rock-salt RbH (Fm-3m): calculated and measured properties

### Bulk modulus
| source | value | notes |
|---|---|---|
| measured | 10 GPa | powder, high-pressure X-ray diffraction |
| rev-vdW-DF2 | 12.46 GPa | calculated |
| PET-OMat-S (machine-learned potential) | 11.03 GPa | calculated |
| LDA | 14.85 GPa | calculated |
| PET-OMAD-S (machine-learned potential) | 15.29 GPa | calculated |
| PBE | 11.4 GPa | calculated |
| PBEsol+D3(BJ) | 14.3 GPa | calculated |
| MACE-MPA-0 (machine-learned potential) | 16.9 GPa | calculated |
| r²SCAN+rVV10 | 12.8 GPa | calculated |
| PBEsol | 12.45 GPa | calculated |
| r2SCAN | 12 GPa | calculated |
| WC | 10.48 GPa | calculated |

### Formation energy
| source | value | notes |
|---|---|---|
| measured | -52.3 kJ/mol, or -0.271 eV/atom | formation enthalpy, powder, tabulated standard enthalpy of formation |
| measured | -54 kJ/mol, or -0.28 eV/atom | formation enthalpy |
| measured | -12 kcal/mol, or -0.26 eV/atom | formation enthalpy, rock-salt, 298 K |
| PBE0 | -0.202 eV/atom | calculated |
| PBE+D3(BJ) | -0.229 eV/atom | calculated |
| r2SCAN | -0.257 eV/atom | calculated |
| MS2 | -0.252 eV/atom | calculated |
| r²SCANh | -0.26 eV/atom | calculated |
| HSE06 | -0.185 eV/atom | calculated |
| r²SCAN+rVV10 | -0.279 eV/atom | calculated |
| PET-OMATPES (a learned potential that was trained on r²SCAN), at its own relaxed structure and not DFT's | -0.316 eV/atom | calculated |
| LDA | -0.4 eV/atom | calculated |
| PET-OMat (a learned potential that was trained on PBE), at its own relaxed structure and not DFT's | -0.158 eV/atom | calculated |
| PET-OMAD-S (machine-learned potential) | -0.183 eV/atom | calculated |
| HSE06+D3 | -0.281 eV/atom | calculated |
| revTPSS | -0.221 eV/atom | calculated |
| PBE | -0.16 eV/atom | calculated |

### Cohesive energy
| source | value | notes |
|---|---|---|
| measured | 82.8 kcal/mol, or 1.8 eV per atom | 298 K |
| r2SCAN | 1.8 eV/atom | calculated |
| AFQMC on cohesion (with the RPA's size correction) | 1.84 eV/atom | calculated |
| PBE | 1.68 eV/atom | calculated |
| diffusion Monte Carlo, on the r²SCAN+rVV10 structure | 1.84 eV/atom | calculated |
| r²SCAN+rVV10 | 1.86 eV/atom | calculated |
| AFQMC, on the r²SCAN+rVV10 structure | 1.85 eV/atom | calculated |

### Band gap
| source | value | notes |
|---|---|---|
| measured | 4.91 eV | powder, optical transmission |
| revPBE+D3(BJ) | 3.10 eV | calculated |
| mTASK | 7.51 eV | calculated |
| rVV10 | 2.71 eV | calculated |
| LDA (VWN) | 2.49 eV | calculated |
| HSE03 | 3.63 eV | calculated |
| BLYP | 3.06 eV | calculated |
| HSE06 | 3.90 eV | calculated |
| r2SCAN | 3.32 eV | calculated |
| GW (G0W0@r²SCAN) | 5.37 eV | calculated |
| PBE | 2.90 eV | calculated |
| HSE06@PBE | 3.86 eV | calculated |
| WC | 2.75 eV | calculated |
| GW (G0W0@PBE) | 5.22 eV | calculated |
| LDA | 2.43 eV | calculated |

### Lattice constant a
| source | value | notes |
|---|---|---|
| measured | 6.049 Å | B1 |
| measured | 6.052 Å | rock-salt |
| HSE06+D3 | 5.843 Å | calculated |
| r2SCAN | 6.004 Å | calculated |
| PBE0 | 6.017 Å | calculated |
| LDA | 5.787 Å | calculated |
| vdW-DF2 | 6.035 Å | calculated |
| r²SCAN+rVV10 | 5.948 Å | calculated |
| r²SCAN+D4 | 5.957 Å | calculated |
| revPBE | 6.194 Å | calculated |
| PBEsol | 5.926 Å | calculated |
| optB88-vdW | 5.936 Å | calculated |
| PBE | 6.03 Å | calculated |
| BEEF-vdW | 6.127 Å | calculated |
| LAK | 5.954 Å | calculated |
| HSE06 | 6.009 Å | calculated |

### Density
| source | value | notes |
|---|---|---|
| measured | 2.6 g/cm³ | cubic, 298 K |
| measured | 2.595 g/cm³ | rock-salt |
| PBEsol | 2.76 g/cm³ | calculated |
| PBE | 2.59 g/cm³ | calculated |
| HSE06 | 2.63 g/cm³ | calculated |
| r2SCAN | 2.65 g/cm³ | calculated |
| r²SCAN+rVV10 | 2.73 g/cm³ | calculated |